Computed values

1. InP (indium monophosphide) in P42/mnm: PET-OMat-S (machine-learned potential) (remark: without LO-TO splitting) highest-frequency Γ mode without LO–TO splitting 333 1/cm; vs experiment: InP (zincblende, F-43m): highest zone-centre phonon = 308.2 cm⁻¹ (4.2 K, quoted from earlier work)